- Ba2HfO4 [#139], Ta atom occupying a Hf lattice site (Ta_Hf), substituted fraction x = 1/5: WC (remark: doubtful: the moment doesn't fit the electron count, so bands are partly filled on this k-mesh) net spin magnetization integrated over the cell 0.531 Bohr magnetons, largest atomic spin magnetic moment 0.189 Bohr magnetons
- TlSbO4 [Cmmm], (100) surface, 13.7 Å film: PBEsol WF 7.20 eV
- anti-ThCr2Si2-type La2BiO2, vanadium atom occupying a La lattice site, substituted fraction x = 1/10: HSE06 mean density of states in a window of roughly ±0.4 eV centred on E_F 0.143 states/eV per atom, near-E_F spin polarization 0.38 %, net spin magnetization integrated over the cell 2.021 Bohr magnetons, largest atomic spin magnetic moment 1.607 Bohr magnetons
- B2 potassium fluoride(110), 9.0 Å thick film: HSE06 calculated band gap E_g 6.25 eV; vs measured: bulk KF (Fm-3m): band gap 11.0 eV
- Al3PAsSb [#156], Ge atom occupying a Sb lattice site (Ge_Sb), +2.4% biaxial strain in the (0001) plane (indexed on the ordered cell), 1 in 4: PBEsol+D3(BJ) calculated largest E_g near the Fermi energy 0.472 eV, calculated E_LUMO − E_HOMO 0.000 eV
- ErSnGe [Cmcm]: r2SCAN mean density of states in a window of roughly ±0.2 eV centred on E_F 1.514 states/eV per atom, near-E_F spin polarization -74.78 %, largest atomic spin magnetic moment 2.917 Bohr magnetons
- NiPtLi12 [#10]: PET-OMat-S (machine-learned potential) E_f -0.10 eV atom⁻¹
- Y6UO12 [#148], neutral Y self-interstitial (Y_i), 38 atoms per supercell: PBEsol+SOC (remark: doubtful: the moment doesn't fit the electron count, so bands are partly filled on this k-mesh) net spin magnetization integrated over the cell 2.227 Bohr magnetons, largest atomic spin magnetic moment 1.201 Bohr magnetons, largest orbital moment magnitude on any atom 1.210 Bohr magnetons
- Sn2GeSi9 [#25], P atom occupying a Si lattice site (P_Si) (site 4 of 9), substituted fraction x = 1/36: PET-OMAD-S (machine-learned potential) substitutional energy 0.22 eV
- WNiAl2 [#225]: PBEsol mean density of states in a window of roughly ±0.4 eV centred on E_F 0.847 states/eV per atom
- CaSi3 [I4/mmm], Al substituting for Si (site 2 of 2), 1 in 48: LDA mean density of states in a window of roughly ±0.4 eV centred on E_F 0.343 states/eV per atom
- Rh4ScSn7 [#38], pair in the far arrangement: optPBE-vdW (remark: doubtful: it includes the strain energy of another functional's geometry) pairwise interaction energy ΔE_int (positive = repulsive) 0.059 eV
- RaMgPH [#156]: PBEsol directionally averaged hole effective mass (harmonic mean) 0.664 m_e
- BaMg5Pt2(100) [#71], 10.8 Å thick film: HSE06 calculated band gap E_g 0.00 eV
- Mg2NiAg [Fm-3m], (110) surface, 4.5 Å film: HLE17 mean density of states in a window of roughly ±0.2 eV centred on E_F 0.494 states/eV per atom
- Ta2Nb5MoAsP7 [#8], dopants close together: HSE06 calculated E_LUMO − E_HOMO 0.000 eV
- rock-salt TiN [Fm-3m]: SCAN mean density of states in a window of roughly ±0.4 eV centred on E_F 0.404 states/eV per atom
- Hf2Ta5C7 [#166], B atom occupying a C lattice site (B_C) (site 4 of 4), doped with 14.3% boron: r2SCAN lattice parameter a 3.200 Å, unit-cell parameter c 54.90 Å, doped-site bond distance d_avg, averaged over the 6 nearest neighbours 2.270 Å, relative change in volume per atom 1.194 %
- CaNbO4 [#2]: PBEsol lowest zone-center optical phonon frequency (negative if imaginary) 121.5 cm^-1, relative permittivity ε_r (electronic contribution, averaged over directions) 4.074, isotropically averaged refractive index n(λ → ∞) 2.018
- BaCu2Al(10-10) [#194], 3.7 Å thick film: r2SCAN+SOC (remark: doubtful) mean density of states in a window of roughly ±0.2 eV centred on E_F 0.793 states/eV per atom
- MgAg8In2(100) [#12], 14.3 Å thick film: vdW-DF-C09 WF 4.06 eV
- RuCoCuAl [#216], Ag atom occupying a Ru lattice site (Ag_Ru), substituted fraction x = 1/8: PBEsol+DMFT highest long-lived on-site d-electron moment in the paramagnetic (PM) phase 0.620 Bohr magnetons, maximum short-time (τ = 0) d-shell moment 1.506 Bohr magnetons
- Pd4Au3(010) [#71], 9.9 Å thick film: optB88-vdW mean density of states in a window of roughly ±0.2 eV centred on E_F 1.265 states/eV per atom
- KSbP2O8 [R-3]: PBEsol calculated largest E_g near the Fermi energy 3.239 eV, calculated E_LUMO − E_HOMO 3.239 eV
- magnesium tetraboride [#62]: PBEsol average volume per atom 8.8 Å³/atom; vs measured: volume 9.04 Å³/atom (diffraction)
- Nb6WPt [#139], neutral missing Nb atom (v_Nb) (14-fold site), 32-atom simulation cell, with respect to the elemental phases: PET-MAD-S 1.6 (machine-learned potential) defect formation enthalpy ΔH_f 2.28 eV
- RhCo8(100) [#139], 7.5 Å thick film: HSE06 (remark: doubtful: it includes the strain energy of another functional's geometry) E_surf 2.16 J/m²
- LaPt3Sn [P4mm]: PBEsol mean density of states in a window of roughly ±0.4 eV centred on E_F 0.405 states/eV per atom
- ordered Sn0.25Si0.75(010) [#44], H-passivated thin film, t = 13.2 Å: PBEsol EA 4.03 eV
- Ra2CaWO6 [Fm-3m], (110) surface, 9.0 Å film: HSE06 calculated band gap E_g 3.55 eV
- Ti6CrMn2Ir3 [#65]: HSEsol calculated band gap E_g 0.00 eV
- NiAl5 [#140], neutral Al antisite on the Ni site (Al_Ni), 48-atom supercell, Ni-rich conditions: r2SCAN (remark: doubtful) defect formation enthalpy ΔH_f 3.24 eV